| formula | space group | system | functional | remark | result | measured |
|---|---|---|---|---|---|---|
| mercury tantalum oxide Hg₂Ta₂O₇ | Imma | - | HSE06 hybrid DFT | - | computed E_g^dir 2.02 eV; computed band gap in the presence of spin-orbit coupling 1.99 eV; density ρ 10.11 g/cc; energy relative to competing phases 38 meV atom⁻¹ | Hg2Ta2O7 (Fd-3m): band gap 1.8 eV (n-type electrode) |
| In₂MgK₂Cs₂As₄ | Pban | - | HSE06 hybrid DFT | - | computed E_g^dir 1.58 eV | - |
| ZnBeGeSiAs₄ | I4̄ | - | HSE06 hybrid DFT | - | computed E_g^dir 1.74 eV; computed band gap in the presence of spin-orbit coupling 1.31 eV; density ρ 4.76 g/cc; energy relative to competing phases 10 meV atom⁻¹ | - |
| Na₆O₉S₂ | Fm3̄m | - | HSE06 hybrid DFT | - | computed E_g^dir 4.72 eV | - |
| dysprosium yttrium fluoride DyYF₆ | P321 | - | HSE06 hybrid DFT | 4f levels left out | computed E_g^dir 10.08 eV | - |
| gallium aluminum oxide GaAlO₃ | R3c | - | HSE06 hybrid DFT | - | computed E_g^dir 6.01 eV; computed band gap in the presence of spin-orbit coupling 5.92 eV; density ρ 5.33 g/cc; energy relative to competing phases 20 meV atom⁻¹ | GaAlO3 (alloy, R-3c): band gap 6.45 eV (film, XPS energy-loss onset) |
| copper(II) fluoride | Pnnm | - | HSE06 hybrid DFT | - | computed E_g^dir 4.52 eV | - |
| sodium antimonate | C2/m | non-spin-polarized | r2SCAN meta-GGA | - | computed E_g^dir 3.49 eV | NaSbO3 (ilmenite, R-3): band gap 3.6 eV |
| BiSbS₃ | Pnma | - | HSE06 hybrid DFT | - | computed E_g^dir 1.78 eV; computed band gap in the presence of spin-orbit coupling 1.37 eV | - |
| Cu2MoTe4 | I-43m | - | HSE06 hybrid DFT | - | computed E_g^dir 0.84 eV; computed band gap in the presence of spin-orbit coupling 0.74 eV | - |
| LiY2AgTe4 | P21 | - | HSE06 hybrid DFT | - | computed E_g^dir 1.48 eV | - |
| Cu₆Ge₅O₁₈C | P1 | - | r2SCANh | - | computed E_g^dir 3.21 eV; density ρ 3.63 g/cc; energy relative to competing phases 84 meV atom⁻¹ | - |
| yttrium silver oxide YAgO₂ | P6₃/mmc | - | HSE06 hybrid DFT | - | computed E_g^dir 4.35 eV; computed band gap in the presence of spin-orbit coupling 3.83 eV | - |
| Cd₃AsCl₃ | Pnma | - | HSE06 hybrid DFT | - | computed E_g^dir 2.55 eV; computed band gap in the presence of spin-orbit coupling 2.46 eV | - |
| CsRbSH₂Se | P2₁/m | - | HSE06 hybrid DFT | - | computed E_g^dir 3.90 eV; computed band gap in the presence of spin-orbit coupling 3.83 eV | - |
| TeSO₅ | P1̄ | - | HSE06 hybrid DFT | - | computed E_g^dir 5.01 eV | - |
| tetragonal PbTiO3 | P4mm | - | HSE06 hybrid DFT | - | computed E_g^dir 3.98 eV | - |
| magnesium scandium aluminum oxide MgSc₄Al₆O₁₆ | C2 | - | HSE06 hybrid DFT | - | computed E_g^dir 5.47 eV | - |
| Ba9PbBi16O34 | P1 | - | HSE06 hybrid DFT | - | computed E_g^dir 2.66 eV | - |
| uranyl selenite | P2₁/m | - | HSE06 hybrid DFT | - | computed E_g^dir 4.12 eV; computed band gap in the presence of spin-orbit coupling 3.80 eV | - |
| delafossite copper aluminum oxide | R3̄m | - | r2SCANh | - | computed E_g^dir 3.67 eV; density ρ 5.17 g/cc; energy relative to competing phases -33 meV atom⁻¹ | density 5.104 g/cm³ (rhombohedral, X-ray) |
| copper gallium tin sulfide CuGaSnS₄ | I4̄ | - | HSE06 hybrid DFT | - | computed E_g^dir 2.22 eV; computed band gap in the presence of spin-orbit coupling 2.22 eV; density ρ 4.07 g/cc; energy relative to competing phases 30 meV atom⁻¹ | - |
| Zr₂Cr₂SiO₁₂ | Pbcn | - | HSE06 hybrid DFT | - | computed E_g^dir 3.22 eV | - |
| AgInTe2 | I-42d | - | r2SCAN+rVV10 | - | computed E_g^dir 0.56 eV | smallest direct gap 1.12 eV (300 K, absorption) |